Computed values

1. CsMgCl3 (P63/mmc): PBE0 theoretical band gap 7.5 eV; vs experimental value: band gap = 8.5 eV
2. Ag2 Ga1 Li1 (Fm-3m, cubic), Hg on the Ga site (HgGa), 1 in 8: DFT-PBEsol lattice constant a 6.285 Å, mean distance from the doped site to its 8 nearest neighbours 2.828 Å, change in volume per atom 1.788 %
3. yttrium monosulfide (YS), thin film exposing the (001) face, about 11 Å thick: DFT-HSE06 theoretical band gap 0.0 eV
4. MoSeTe (P63mc), sheet, 3 layers: rev-vdW-DF2 (remark: doubtful) ionization energy 5.7 eV
5. Cd2AsCl (P3m1), (11-20) surface, 6.6 Å film: PBE+D3 (remark: doubtful: it includes the strain energy of another functional's geometry) surface energy 0.4 J/m2
6. Bi1 Lu1 Sb1 Sc1 (R3m, rhombohedral), (11-20) surface plane, 4.3 Å film: DFT-PBE surface energy 0.8 J/m2
7. boron nitride (BN) (I-4m2, tetragonal), under -2% of biaxial strain in the (001) plane: DFT-HSE06 theoretical widest gap near the Fermi level 5.562 eV, theoretical gap between filled and empty levels 5.562 eV; vs experimental value: unstrained BN (hexagonal, P63/mmc): band gap = 5.8 eV (direct)
8. Li1 N3 Si2 (Cmc21, orthorhombic), (110) surface plane, 13.7 Å film: PBE+D3(BJ) ionization energy 5.7 eV
9. As2 B1 Sc1 (Cm, monoclinic), neutral vacancy on the As sublattice (VAs) (site 3 of 6), 36-atom cell: DFT-PBE density of states within about 0.4 eV of the Fermi level 0.344 states/eV per atom
10. orthorhombic barium bromide (Pnma, orthorhombic), neutral native Ba interstitial (Ba_i), 24-atom cell, Br-rich: DFT-PBEsol formation energy 9.8 eV
11. ordered Sc0.5In0.5N (P3m1, trigonal), O on the N site (ON) (site 4 of 6), 1 in 18: DFT-PBEsol substitution energy -2.3 eV
12. Mg2Be4P3N (Cm), (010) surface, 5.3 Å film: MACE-MPA-0+D3(BJ) (machine-learned potential) surface energy 1.2 J/m2
13. gallium(II) sulfide (GaS) (P63mc, hexagonal), two-dimensional crystal, 2 layers: PBE+D3(BJ) mean distance to the nearest neighbour 2.356 Å, height between the outermost atoms 12.38 Å, mean spacing of the layers 7.710 Å
14. Cd2 Mg1 O3 (P-3m1, trigonal), (10-10) surface plane, 11.2 Å film: DFT-PBE theoretical band gap 0.0 eV
15. iridium ditelluride (IrTe2) (C2/m, monoclinic), (100) surface plane, 10.1 Å film: optB88-vdW work function 4.9 eV; vs experimental value: IrTe2 (P-3m1): work function = 5.3 eV (single crystal, (001) face, 298 K, photoemission secondary-electron edge)
16. Al2 As4 Ga3 In1 N2 (Cm, monoclinic): PBE+D3(BJ) density of states within about 0.4 eV of the Fermi level 0.069 states/eV per atom
17. Ge2 Ni1 Ti1 (Pmn21, orthorhombic): DFT-r2SCAN density of states within about 0.2 eV of the Fermi level 0.440 states/eV per atom
18. ordered Mo0.5W0.5S2 (P-6m2, hexagonal), neutral Mo-on-S antisite defect (MoS) (next to 3 Mo), under -1% of biaxial strain in the (0001) plane, 24-atom cell: PBE0 theoretical widest gap near the Fermi level 1.804 eV, theoretical gap between filled and empty levels 1.804 eV; vs experimental value: undoped Mo0.5W0.5S2 (alloy, P63/mmc): band gap = 1.4 eV (photoluminescence at ambient conditions)
19. fluorite-type Al2Cu (Fm-3m), Ge substituting for Al, 25% Ge: WC density of states within about 0.4 eV of the Fermi level 0.268 states/eV per atom
20. Ba4 Cl4 P4 Sn3 Zr1, two-dimensional crystal: DFT-PBEsol formation energy -1.1 eV/atom
21. indium triphosphide (InP3) (R-3m, rhombohedral), As on the P site (AsP), 8.33% As: DFT-PBEsol (remark: doubtful) density of states within about 0.4 eV of the Fermi level 0.143 states/eV per atom
22. Al1 Mg1 (R-3m, rhombohedral): DFT-PBEsol volume 19 Å³/atom
23. In3 Ni2 (P-3m1, trigonal): DFT (LDA) density of states within about 0.4 eV of the Fermi level 0.359 states/eV per atom
24. tungsten mononitride (WN) (P63mc, hexagonal), O on the N site (ON), 1 in 18: DFT-r2SCAN density of states within about 0.4 eV of the Fermi level 0.607 states/eV per atom
25. ordered Ga0.75Al0.25N (P-43m, cubic), neutral vacancy on the Ga sublattice (VGa), 32-atom cell: PBE+D3(BJ) theoretical widest gap near the Fermi level 1.260 eV, theoretical gap between filled and empty levels 0.442 eV; vs experimental value: Ga0.75Al0.25N (alloy, P63mc): band gap = 3.95 eV (film, 106 nm, 300 K, spectroscopic ellipsometry)
26. Ge1 N4 Si2 (P21/m, monoclinic), (010) surface plane, 7.4 Å film: HSE06@PBE electron affinity 4.4 eV
27. ordered Ta0.5Nb0.5C (P-6m2, hexagonal), P on the C site (PC) (next to 3 Nb and 2 Ta), 1 in 16: DFT-PBE density of states within about 0.4 eV of the Fermi level 0.416 states/eV per atom
28. ZnSb2 (Pa-3): DFT (LDA) density of states within about 0.4 eV of the Fermi level 0.495 states/eV per atom
29. Co1 Ni3 Si8 (P4/mmm, tetragonal), Fe on the Ni site (FeNi) (site 1 of 2), 1 in 12: MACE-MPA-0 (machine-learned potential) substitution energy -0.1 eV
30. Hg1 Se1 Te1 Zn1 (R3m, rhombohedral), (11-20) surface plane, 6.5 Å film: HSEsol theoretical band gap 1.7 eV
31. ordered AlSe0.875S0.125 (Pm, monoclinic), Sb on the Se site (SbSe) (site 5 of 7), 1 in 14: r2SCAN+D3(BJ) substitution energy 3.0 eV
32. Sb2 Se1 Te2, two-dimensional crystal: DFT-PBEsol (remark: doubtful) electron affinity 4.7 eV